DFT results

When a neutral vacancy on the silicon sublattice in thortveitite-type In2Si2O7 (33-site supercell) is calculated with DFT (PBEsol), the calculated max. energy gap near EF is 1.323 eV and the calculated energy gap between occupied and unoccupied states is 0.061 eV.
When a neutral Al vacancy (site 1 of 2) in InAl2N3 (P63mc) (36-atom cell) is calculated with DFT (PBEsol) (remark: doubtful: the moment doesn't fit the electron count, so bands are partly filled on this k-mesh), the total spin moment per cell is 2.814 μB and the max. atomic spin moment ms is 0.431 μB.
When a sheet of WSTe (P-3m1) (2 layers) is calculated with PBE+D3(BJ), the E_vac − E_VBM is 3.6 eV.
When TiTaC2(11-20) (R-3m, No. 166) (4.6 Å thick film) is calculated with PET-OMAD-S (machine-learned potential), the specific surface energy is 4.0 J/m2.
When SrAgNiAs2(100) (I-4m2, No. 119) (4.3 Å thick film) is calculated with DFT (r2SCAN), the work function φ is 3.7 eV.
When the (010) surface of orthorhombic InS (Pnnm) (16.0 Å film) is calculated with MACE-MPA-0+D3(BJ) (machine-learned potential), the specific surface energy is 0.8 J/m2.
When alpha-quartz SiO2(0001) (P3221, No. 154) (14.7 Å thick film) is calculated with HSE06@PBE, the E_vac − E_CBM is 4.3 eV. Experiment gives SiO2 (phase not stated) an electron affinity of 0.9 eV.
When HfSiC2(11-20) (P3m1, No. 156) (6.7 Å thick film) is calculated with HSE06@PBE, the E_vac − E_CBM is 2.2 eV.
When TiRuO4 (Cmmm, No. 65) is calculated with SevenNet-0 (machine-learned potential), the volume is 11 Å³/atom.
We ran DFT (PBE) on Zr2PtNi(010) (P21/m, No. 11) (4.2 Å thick film) and found that its mean nearest-neighbor separation is 2.511 Å, its slab thickness between the outermost nuclei is 2.164 Å and its min. internuclear distance is 2.469 Å.
When Zr2NbN3(10-10) (P-3m1, No. 164) (8.4 Å thick film) is calculated with DFT (PBE), the N(E) within ~0.2 eV of EF is 0.586 states/eV per atom.
We ran DFT (r2SCAN) on ilmenite-type NaBiO3 and found that its lattice constant a is 5.587 Å, its unit cell dimension c is 15.90 Å, its mass per unit volume is 6.490 g/cm3, its mean nearest-neighbor separation is 2.146 Å and its min. internuclear distance is 2.094 Å. In experiments on it, a = 5.56, c = 16.02 Å (diffraction) and the density is 6.5 g/cm³ (given as relative density).
We ran hybrid DFT (HSE06) on the (110) surface of zinc-blende SiGe (F-43m) (7.9 Å film, hydrogen-capped) and found that its calculated minimum direct band gap is 1.900 eV.
When neutral boron on the phosphorus site in BP (Imm2, No. 44) (32-atom supercell at -1.2% equibiaxial strain parallel to (110), P-rich growth conditions) is calculated with DFT (PBEsol), the ΔEf is 4.0 eV.
We ran DFT (PBEsol) on a neutral vacancy on the nitrogen sublattice (next to 3 Mo and 3 Nb) in Nb2MoN3 (P-6m2, No. 187) (24-site supercell) and found that its mean radial shift ⟨Δr⟩ of the defect's first neighbours (negative if inward) is 0.002 Å and its largest displacement magnitude among host-lattice atoms is 0.079 Å.
We ran DFT (r2SCAN) on a (110) film of ScVSi4 (about 8 Å thick (on the ordered crystal's own axes), with Mg for the outermost Sc) (remark: doubtful: the cells may differ in a second way, such as a distortion that only some of them made, so their differences needn't come from the stated change) and found that its N(E) within ~0.2 eV of EF is 0.542 states/eV per atom.